Simulation summary

Formula, Space group, Case, Theory, Remark, ΔEf [eV atom⁻¹], expt.
monoclinic ordered NbAs0.25P0.75, Cm, -, DFT (LDA), -, -1.0, -
cubic Ca2SbPS6, Fm-3m, -, DFT-PBE, -, -0.6, -
hexagonal Mo3VS8, P-6m2, -, r2SCAN+rVV10, doubtful: it includes the strain energy of another functional's geometry, -1.1, -
tetragonal SnZnO2, P4mm, -, PBEsol+D3(BJ), doubtful: it includes the strain energy of another functional's geometry, -1.1, -
LiAlO2, P63/mmc, -, SevenNet-0 (machine-learned potential), -, -2.6, "LiAlO2 (P41212): formation enthalpy = -1190 kJ/mol (298 K, Kubaschewski's thermochemical tables)"
CdSnI4, C2/m, -, rev-vdW-DF2, -, -0.8, -
orthorhombic CoPdGa, Pnma, -, DFT-PBE, -, -0.3, -
TiSi, Cmmm, -, DFT-PBEsol, doubtful: it includes the strain energy of another functional's geometry, -0.6, TiSi (Pnma): formation enthalpy = -159 kJ/mol
tetragonal strontium zirconate (SrZrO3), P4mm, -, SevenNet-l3i5+D3(BJ) (machine-learned potential), -, -3.3, SrZrO3 (Pnma): formation enthalpy = -422.6 kcal/mol (298 K)
CuInNCl, R3m, -, DFT (LDA), doubtful: it includes the strain energy of another functional's geometry, -0.1, -
orthorhombic antimony telluride (Sb2Te3), Pnma, -, TPSS, doubtful: it includes the strain energy of another functional's geometry, -0.1, "Sb2Te3 (rhombohedral, R-3m): formation enthalpy = -56.5 kJ/mol (298 K)"
PbTi2SnS6, P4/mmm, -, SevenNet-l3i5 (machine-learned potential), -, -0.8, -
trigonal Ba2CrVS6, P-3m1, -, WC, doubtful: it includes the strain energy of another functional's geometry, -1.5, -
rhombohedral ordered KCl0.8Br0.2, R-3m, -, DFT-PBE, -, -2.0, -
beta-germanium nitride, -, -, DFT-PBEsol, doubtful, -0.1, Ge3N4 (phase not stated): formation enthalpy = -67 kJ/mol (298 K)
HfZrS3Se, -, sheet, SevenNet-0 (machine-learned potential), -, -1.5, -